{"compound": "MnFeGe", "space_group": "P-3m1", "method": "r²SCAN", "mass per unit volume [g cm⁻³]": 7.74, "energy relative to competing phases [meV atom⁻¹]": 97, "cohesive energy (E_coh) [eV/atom]": 3.98, "Fermi-level density of states [per eV per atom]": 0.57}
{"compound": "double perovskite NbLuSr2O6", "method": "HSE", "V/N [Å3/atom]": 13.7}
{"compound": "LaMn2As2", "space_group": "I4/mmm", "method": "r²SCAN", "mass per unit volume [g cm⁻³]": 6.46, "cohesive energy (E_coh) [eV/atom]": 4.17, "Fermi-level density of states [per eV per atom]": 0.41}
{"compound": "Mo2Rb3Cl9", "space_group": "R3m", "method": "r2SCAN+rVV10", "largest atomic magnetic moment [Bohr magnetons]": 1.65, "μ_0M_s [T]": 0.00}
{"compound": "InCrF6", "space_group": "R-3", "method": "r2SCAN+U", "remark": "the magnetic order is undecided", "largest atomic magnetic moment [Bohr magnetons]": 2.41, "μ_0M_s [T]": 0.33, "energy gain of the FM state over the most stable alternative spin configuration [meV per magnetic atom]": 0.0}
{"compound": "AuLaO3", "space_group": "Pbcm", "method": "DD-r2SCANH with spin-orbit coupling", "theoretical electronic band gap [eV]": 3.88}
{"compound": "Hg3OCl", "space_group": "I2_13", "method": "r2SCAN+rVV10", "magnetic moment [Bohr magnetons per atom]": 0.00}
{"compound": "PaU2Se3S3", "space_group": "P-62m", "method": "r²SCAN", "largest atomic magnetic moment [Bohr magnetons]": 2.29, "μ_0M_s [T]": 0.29, "magnitude of the spin polarization at the Fermi level [%]": 100, "energy gain of the FM state over the most stable alternative spin configuration [meV per magnetic atom]": 12}
{"compound": "MoMn2O5", "space_group": "I4_1/amd", "method": "r2SCAN+U+rVV10", "largest atomic magnetic moment [Bohr magnetons]": 4.20, "μ_0M_s [T]": 0.00, "energy gain of the FM state over the most stable alternative spin configuration [meV per magnetic atom]": -37.9}
{"compound": "WK2Cl4", "space_group": "P4/mmm", "method": "r2SCAN+U", "largest atomic magnetic moment [Bohr magnetons]": 2.31, "μ_0M_s [T]": 0.00, "energy gain of the FM state over the most stable alternative spin configuration [meV per magnetic atom]": -147}
{"compound": "CsMnCl3", "space_group": "R-3m", "method": "r2SCAN+rVV10", "mass per unit volume [g cm⁻³]": 3.62, "energy relative to competing phases [meV atom⁻¹]": -29, "cohesive energy (E_coh) [eV/atom]": 3.67, "observed": "density 3.48 g/cm³ (CsMnCl3 I (rhombohedral, 9-layer), immersion)"}
{"compound": "AlPdY", "space_group": "Pnma", "method": "r²SCAN", "bulk modulus B [GPa]": 103}
{"compound": "Be2I3Br", "space_group": "P222_1", "method": "r2SCAN+rVV10", "mass per unit volume [g cm⁻³]": 4.34, "energy relative to competing phases [meV atom⁻¹]": 16, "cohesive energy (E_coh) [eV/atom]": 3.02}
{"compound": "Rh7Mn2Li11O20", "space_group": "P-1", "method": "r2SCAN+U", "remark": "the magnetic order is undecided", "largest atomic magnetic moment [Bohr magnetons]": 2.67, "μ_0M_s [T]": 0.00, "energy gain of the FM state over the most stable alternative spin configuration [meV per magnetic atom]": -1}
{"compound": "In2Rh15Lu2", "space_group": "R-3m", "method": "r²SCAN", "V/N [Å3/atom]": 16.0}
{"compound": "AlK2Cl4F", "space_group": "P4/mmm", "method": "r2SCAN+rVV10", "magnetic moment [Bohr magnetons per atom]": 0.00}
{"compound": "SrAlF5", "space_group": "P21", "method": "r²SCAN", "theoretical electronic band gap [eV]": 8.51}
{"compound": "LiC4N3", "space_group": "C2/m", "system": "spin polarisation off", "method": "r2SCAN+rVV10", "mass per unit volume [g cm⁻³]": 1.50, "cohesive energy (E_coh) [eV/atom]": 5.73}
{"compound": "SnNb2Te4", "space_group": "P21/c", "method": "r2SCAN+rVV10", "theoretical electronic band gap [eV]": 0.00}
{"compound": "Be5Ni2Co", "space_group": "P4/mmm", "method": "GGA-PBE", "ΔH_f [eV/atom]": -0.35}
{"compound": "Fe2Mn5S8", "space_group": "Pm", "method": "r2SCAN+rVV10", "remark": "the magnetic order is undecided", "magnetic moment [Bohr magnetons per atom]": 1.00}
{"compound": "SrAlSiH", "space_group": "P-3m1", "method": "r2SCANh", "theoretical electronic band gap [eV]": 0.87, "observed": "SrAlSiH (P3m1): optical gap 0.63 eV (at an unstated temperature, by optical absorption)"}
{"compound": "EuCeN2", "space_group": "P4/mmm", "method": "r²SCAN", "mass per unit volume [g cm⁻³]": 8.21, "energy relative to competing phases [meV atom⁻¹]": 49, "cohesive energy (E_coh) [eV/atom]": 5.40, "Fermi-level density of states [per eV per atom]": 0.93}
{"compound": "MoV3Lu4O14", "space_group": "R-3m", "method": "r2SCAN+U", "ΔH_f [eV/atom]": -3.11}
{"compound": "La2LuNiO6", "space_group": "P21/c", "method": "r²SCAN", "remark": "the magnetic order is undecided", "magnetic moment [Bohr magnetons per atom]": 0.00}
{"compound": "NbOI3", "space_group": "C2", "method": "r2SCAN+D4", "ΔH_f [eV/atom]": -1.22}
{"compound": "Ar4CsKSe", "space_group": "P-6m2", "method": "HSE", "theoretical electronic band gap [eV]": 2.51}
{"compound": "Zr2TiZn", "space_group": "Fm-3m", "method": "GGA-PBE", "magnetic moment [Bohr magnetons per atom]": 0.00}
{"compound": "BiMg", "space_group": "R-3m", "method": "r2SCAN+rVV10", "V/N [Å3/atom]": 28.3}
{"compound": "SrOHF", "space_group": "Cm", "method": "r2SCAN+rVV10", "ΔH_f [eV/atom]": -2.81}
{"compound": "CaCu5-type Co5Gd", "method": "r²SCAN", "V/N [Å3/atom]": 13.9, "observed": "volume 14.12 Å³/atom (diffraction)"}
{"compound": "cubic double perovskite WMgPb2O6", "method": "DD-r2SCANH with spin-orbit coupling", "theoretical electronic band gap [eV]": 3.83}